DFT results

crystal & symmetry & case & functional & result & experiment \\
\hline
Ca$_2$Ta$_5$O$_9$ & P4/mmm, no. 123 & - & derived from the RPA on formation and cohesion (on r2SCAN's orbitals) & RPA formation energy per O atom -4.75 eV & - \\
Mg2ZnP2 & Ibca & - & DFT (r2SCAN) & rigidity modulus 37 GPa; E 94 GPa & - \\
ThPt$_2$ & I4/mmm, no. 139 & - & derived from the RPA on the volume (on r2SCAN's orbitals) & volumetric thorium density ρ_Th (RPA) 6.14 g cm⁻³ & - \\
NaCl-type ThS & - & - & DFT (r2SCAN) & rigidity modulus 40.6 GPa; E 110 GPa & - \\
Ti8O13 & R-3 & - & DFT (r2SCAN) & E$_f$ -3.20 eV per atom & - \\
CaBe2Ge2-type BaPt$_2$As$_2$ & - & (101)-oriented surface & DFT (r2SCAN) & vacuum work function 4.36 eV & - \\
fluorite-type ScH$_2$ & - & - & DFT (r2SCAN) & density 2.89 g cm⁻³; E$_{hull}$ (compound itself excluded from the hull) -33 meV atom⁻¹; atomisation energy per atom 3.65 eV per atom; DOS at the Fermi level 0.22 per eV per atom & density 2.851 g/cm³ (X-ray) \\
Sr$_6$P$_3$N & Ia$\bar{3}$, no. 206 & - & DFT (r2SCAN) & total magnetic moment per atom 0.00 μB/atom & - \\
Ti$_4$ZnBi$_2$ & I4/mcm, no. 140 & - & DFT (r2SCAN) & atomic volume 20.2 Å³ per atom & - \\
Cs$_2$AgNbS$_4$ & Fddd, no. 70 & - & r2SCAN+rVV10 & atomic volume 31.7 Å³ per atom & volume 32.21 Å³/atom (diffraction) \\
ordered ZnSnAs$_{0.5}$P$_{1.5}$ & C2, no. 5 & (40$\bar{1}$)-oriented surface & DFT (r2SCAN) & surface formation energy 0.85 J/m² & - \\
Sb$_2$SiTe$_4$ & R$\bar{3}$m, no. 166 & - & the RPA on formation and cohesion (on r2SCAN's orbitals) & RPA cohesive energy 2.69 eV per atom; random-phase-approximation (RPA) formation energy 0.00 eV per atom & - \\
K3AsO4 & I-42m & - & hybrid DFT (HSE06) & calculated minimum vertical gap between the valence and conduction bands 5.31 eV & - \\
FeCo3Ge & Cmcm & - & r2SCAN+DMFT at 600 K with a fixed double counting & magnetic-ion contribution to the states at the poorer edge of the DMFT gap (0 if there is no gap or a wide band sets it) 0.00 % & - \\
Er$_3$Ag$_3$Ga$_8$ & Immm, no. 71 & - & DFT (r2SCAN) & B$_0$ 92 GPa & - \\
Ti2VO4 & Fdd2 & - & r2SCANh & E$_f$ -2.99 eV per atom & - \\
Ti2Zn2In & P4/m & - & DFT (r2SCAN) & B$_0$ 100 GPa & - \\
SrCo$_4$As$_{12}$ & Im$\bar{3}$, no. 204 & double counting: fixed, kelvin: 600 & r2SCAN+DMFT at 600 K with a fixed double counting & magnetic-ion contribution to the states at the poorer edge of the DMFT gap (0 if there is no gap or a wide band sets it) 0.00 % & - \\
ordered Mg$_{0.5}$Zn$_{0.5}$Fe$_2$O$_4$ & R3m, no. 160 & - & r2SCAN+U & B$_0$ 183 GPa & - \\
Ni$_2$B & I4/mcm, no. 140 & (112)-oriented surface, non-spin-polarized & DFT (r2SCAN) & vacuum work function 4.88 eV & - \\
MnAl$_5$ & R$\bar{3}$c, no. 167 & - & r2SCAN with spin-orbit coupling, self-consistent & magnetic anisotropy energy density K calculated self-consistently with r²SCAN 0.12 MJ/m³; magnetocrystalline anisotropy energy (MAE) per magnetic atom from self-consistent r²SCAN calculations 0.0692 meV & - \\
Sc4PdZn3 & Im-3m & (110) surface & DFT (r2SCAN) & surface formation energy 1.41 J/m² & - \\
ordered CuGa$_{0.5}$Al$_{0.5}$S$_2$ & I$\bar{4}$, no. 82 & - & HSE06 with spin-orbit coupling & calculated band gap 2.60 eV & - \\
HfTi$_2$O$_6$ & C2/m, no. 12 & - & r2SCAN+U & B$_0$ 174 GPa & - \\
Cu2MnSn & Fm-3m & (110) surface & DFT (r2SCAN) & vacuum work function 4.49 eV & - \\
CdGeN$_2$ & Pna2$_1$, no. 33 & - & hybrid DFT (HSE06) & calculated band gap 2.31 eV & - \\
Fe$_3$Co$_3$Si$_2$ & R3m, no. 160 & - & DFT (r2SCAN) & B$_0$ 241 GPa & - \\
α-Li$_3$N & - & - & AFQMC on cohesion (with the RPA's size correction) & AFQMC cohesive energy 2.88 eV per atom; proportion of the cohesion energy arising from correlation effects 48 % & - \\
AlSiCN & P3m1 & - & DFT (r2SCAN) & E$_f$ -0.46 eV per atom & - \\
CrTmB₄ & Pbam, No. 55 & - & DFT (r2SCAN) & density 7.65 g cm⁻³; E$_{hull}$ (compound itself excluded from the hull) -132 meV atom⁻¹; DOS at the Fermi level 0.04 per eV per atom & - \\
Sr$_2$PbO$_4$ & Pbam, no. 55 & (111)-oriented surface & r2SCAN+rVV10 & IP 4.65 eV & - \\
K$_3$MgCo$_2$F$_9$ & P4/mmm, no. 123 & - & r2SCAN+U & E$_f$ -2.99 eV per atom & - \\